{"compound": "Nb6MoPd", "space_group": "R-3m", "method": "r2SCAN+rVV10", "total magnetic moment per atom [μB/atom]": 0.00}
{"compound": "cesium dibromochloride (CsBr₂Cl)", "space_group": "P4/mmm", "method": "r2SCAN+rVV10", "ω_max at Γ (LO shift excluded) [1/cm]": 249}
{"compound": "MgIn₂", "space_group": "Pnma", "method": "r2SCAN", "V/N [Å^3/atom]": 23.8}
{"compound": "Na2MoSe4", "space_group": "I-42m", "method": "r2SCAN", "total magnetic moment per atom [μB/atom]": 0.00}
{"compound": "SrAgPb", "space_group": "P6₃/mmc", "method": "r2SCAN+rVV10", "calculated energy band gap [eV]": 0.00}
{"compound": "Ru3Sn7", "space_group": "Im-3m", "method": "PBEsol, at 300 K with vibrations", "V(300 K) from PBEsol including phonons [Å^3/atom]": 20.57, "experiment": "volume = 20.46 Å³/atom (293 K, diffraction)"}
{"compound": "Ir₃ZnIn₂", "space_group": "P3̄m1", "method": "PBEsol", "V/N [Å^3/atom]": 15.5}
{"compound": "TaNbO₂I₄", "space_group": "Cm", "method": "r2SCAN, of the electrons alone", "birefringence": 0.608, "index of refraction": 2.621}
{"compound": "LaCu₂Ga₂", "space_group": "I4/mmm", "method": "PBEsol", "density ρ [g/cm3]": 7.52, "total density of states (TDOS) at EF [per eV per atom]": 0.56}
{"compound": "zinc-blende manganese selenide", "space_group": "F4̄3m", "method": "r2SCAN+rVV10", "density ρ [g/cm3]": 4.53, "E_compound − E_competing phases [meV per atom]": 24, "cohesive energy [eV atom⁻¹]": 3.99, "experiment": "MnSe (Fm-3m): density = 5.55 g/cm³ (288 K), cohesive energy = 680 kJ/mol (heats of formation)"}
{"compound": "chalcopyrite cadmium tin phosphide", "method": "r2SCAN with independent particles and r2SCAN's gap, at long wavelengths", "long-wavelength birefringence in the independent-particle approximation": 0.027, "static refractive index in the independent-particle approximation": 3.31, "experiment": "refractive index = 3.1 (chalcopyrite, at 1600 nm)"}
{"compound": "SbTe₂", "space_group": "P3̄m1", "method": "r2SCAN+rVV10", "density ρ [g/cm3]": 6.58, "E_compound − E_competing phases [meV per atom]": 64, "cohesive energy [eV atom⁻¹]": 2.64, "total density of states (TDOS) at EF [per eV per atom]": 0.68}